Computed values

HSE run on CrB2 (R-3m), using the MoB2 cell parameters finished: calculated band-gap energy = 0.0 eV; vs measured: unstrained CrB2 (P6/mmm): band gap = 0 eV (a metal, no gap)
GGA-PBEsol run on In3NPSb (P1) finished: calculated band-gap energy = 0.0 eV
HSE run on Mg2Zn3S4Te (R3m), biaxially strained by +1.5% in the (0001) plane finished: calculated min. direct gap = 1.232 eV, energy difference ΔE with respect to the unstrained lattice = 3.631 meV per atom, mean in-plane stress (negative in compression) = 1.661 GPa
HSE run on Hf2Ge (I4/mcm) finished: electronic DOS in a window of about ±0.2 eV centered on the Fermi energy = 0.344 states/eV per atom
MS-PBEl run on TiPdAl (P-62m) finished: mean atomic volume = 16 Å^3/atom
HSE run on Pd2Cu2InSn (I4mm), biaxially strained by -0.8% in the (110) plane finished: electronic DOS in a window of about ±0.2 eV centered on the Fermi energy = 0.293 states/eV per atom, energy difference ΔE with respect to the unstrained lattice = 1.511 meV per atom, mean in-plane stress (negative in compression) = -1.776 GPa
DD-r2SCANH run on SrMgO2 (P4/nmm) finished: calculated band-gap energy = 6.3 eV
PBE0 run on CsCl-type KH (Pm-3m), -2.4% biaxial strain in the (001) plane finished: energy difference ΔE with respect to the unstrained lattice = 3.878 meV per atom, mean in-plane stress (negative in compression) = -1.400 GPa
r²SCAN run on Ta3NbW4 (P4/mmm) finished: mean atomic volume = 17 Å^3/atom
GGA-PBEsol run on Pb2SnS2Te (P-3m1), uniaxial strain ε = -1.2% along [0001] finished: calculated band-gap energy = 0.0 eV
r2SCAN+rVV10 run on Pt4Si3Ge (Pm), -3% uniaxial strain along [001] finished: mean atomic volume = 15 Å^3/atom
HSE run on LaNiAl2 (Cmcm) finished: mean atomic volume = 20 Å^3/atom
HSE run on cubic BaF2 (Fm-3m), started as fluorite (remark: doubtful: it includes the strain energy of another functional's geometry) finished: E_f = -4.0 eV atom⁻¹; vs measured: formation enthalpy = -1209 kJ/mol (298 K, experimental value from the JANAF tables)
OFR2 run on V5Mo (Cmmm) finished: calculated band-gap energy = 0.0 eV
GGA-PBEsol run on SrPb2SnTe4 (P2/m) finished: Debye temperature from elastic constants = 188.4 K
r2SCAN+D3(BJ) run on AlInSbBi (Pmm2), -0.8% biaxial strain in the (010) plane (remark: doubtful: so small a gap may close between the k-points) finished: calculated band-gap energy = 0.0 eV